DFT results

| crystal | space group | case | theory | remark | result | experimental value |
|---|---|---|---|---|---|---|
| monoclinic Sc4N3F3 | C2, #5 | - | DFT (PBE) | - | electron effective mass m* 1.86 mₑ | - |
| rhombohedral ordered MgTe0.25Se0.75 | R3m, #160 | - | MACE-MPA-0 (machine-learned potential) | - | isotropic shear modulus μ (Hill approximation) 16.72 GPa; modulus of elasticity (Hill average) 44.78 GPa; elastic constant C11 72.47 GPa; elastic constant C12 33.87 GPa; elastic constant C13 30.91 GPa; elastic constant C33 81.40 GPa | - |
| trigonal GeSi2 | P3m1, #156 | - | DFT-LDA | - | directional harmonic mean hole mass ⟨1/mh*⟩⁻¹ 0.183 mₑ | - |
| tetragonal ordered ZnS0.5Te0.5 | P-4m2, #115 | -1% (001) biaxial strain | HSE06@PBE | - | calculated bandgap energy 1.7 eV | unstrained ZnS0.5Te0.5 (alloy): band gap = 2.36 eV |
| trigonal CdHgZnTe3 | P3m1, #156 | - | DFT (PBE) | - | a 4.582 Å; cell length c 11.27 Å; mass density 6.169 g/cm^3; average nearest-neighbor distance 2.776 Å | - |
| ordered MoSe0.5S1.5 | - | 2D slab, -1.6% equibiaxial in-plane strain | r2SCAN meta-GGA | doubtful | IP 5.7 eV | - |
| orthorhombic yttrium orthochromite | - | -2% (100) biaxial strain | DFT (PBE) | not the ground state | magnetization M 0.6 μ_B/atom | - |
| ZrGeSi2O8 | C2 | - | rigid-ion Morse (force field) | - | bulk modulus B0 3 GPa | - |
| Sn5MgO6 | Pm | - | r²SCAN+D3(BJ) | - | average Mg-site bond length (4 nearest neighbors) 1.992 Å | - |
| trigonal In2GaAlSb4 | P3m1, #156 | - | PET-MAD-S 1.6 (machine-learned potential) | - | softest optical mode frequency at q = 0 (negative if unstable) 31.62 cm-1 | - |
| rhombohedral ZnWO3 | R-3c, #167 | uniaxially strained by +1.5% along [11-20], zero transverse strain | DFT (PBEsol) | - | average nearest-neighbor distance 2.012 Å; shortest center-to-vertex distance in the Zn coordination polyhedron 2.018 Å; longest Zn bond length in the first coordination shell 2.027 Å | - |
| orthorhombic Fe2IrCo | Cmmm, #65 | - | DFT (PBEsol) | - | magnetization M 1.9 μ_B/atom | - |
| orthorhombic PdRuOs4 | Cmme, #67 | lattice parameters set to PdRuFe4 values | r2SCAN meta-GGA | - | near-Fermi-level density of states (DOS, window half-width ≈ 0.4 eV) 1.244 states/eV per atom | - |
| rhombohedral TaMo | R-3m, #166 | (0001) biaxial strain, ε∥ = +4.5%, ε⊥ = 0 | r2SCAN meta-GGA | - | near-Fermi-level density of states (DOS, window half-width ≈ 0.2 eV) 0.884 states/eV per atom; strain energy Es 95.00 meV atom⁻¹; average in-plane normal stress (+ tensile, − compressive) 18.87 GPa | - |
| hexagonal W3MoSe6Te2 | P-6m2, #187 | - | DFT (PBEsol) | doubtful: the gap is so narrow that the bands may be inverted | directional harmonic mean hole mass ⟨1/mh*⟩⁻¹ 1.166 mₑ | - |
| trigonal Cs4Au6S5 | P31m, #157 | -1% axial strain in the [11-20] direction | HSE06@PBE | - | calculated bandgap energy 3.1 eV | - |
| Cu2S | P43212 | +1% uniaxial strain along [110], other dimensions held | r2SCAN meta-GGA | - | strain energy Es 0.657 meV atom⁻¹; uniaxial stress (tension positive) 1.436 GPa | - |
| cubic Cs2PbF6 | Fm-3m, #225 | at a pressure of 0.5 GPa | DFT (PBE) | doubtful | directional harmonic mean hole mass ⟨1/mh*⟩⁻¹ 8.968 mₑ | - |
| defect chalcopyrite cadmium selenogallate | - | -3% (001) biaxial strain | r2SCAN meta-GGA | - | volume per atom 25 Å3/atom | unstrained CdGa2Se4 (I-4): volume = 25.28 Å³/atom (diffraction) |
| SbGaAs2 | P-4m2 | - | DFT (PBE) | - | mass density 4.884 g/cm^3; average nearest-neighbor distance 2.599 Å; a 4.203 Å; cell length c 6.570 Å; average Sb-site bond length (4 nearest neighbors) 2.824 Å | - |
| rhombohedral Ag2TaNbO6 | R3, #146 | +2% (0001) biaxial strain | MACE-MPA-0 (machine-learned potential) | - | strain energy Es 6.629 meV atom⁻¹; average in-plane normal stress (+ tensile, − compressive) 3.998 GPa | - |
| rhombohedral Na2Li3CrF8 | R-3m, #166 | - | PBE+U | - | E_f -3.1 eV/atom | - |
| hexagonal ordered W0.5Mo0.5N | P63/mmc, #194 | +1.5% (0001) biaxial strain | DFT (PBE) | - | strain along the (0001) plane normal -0.874 % | - |
| trigonal Zr2NbO6 | P-3m1, #164 | - | DFT (PBE) | - | volume per atom 11 Å3/atom | - |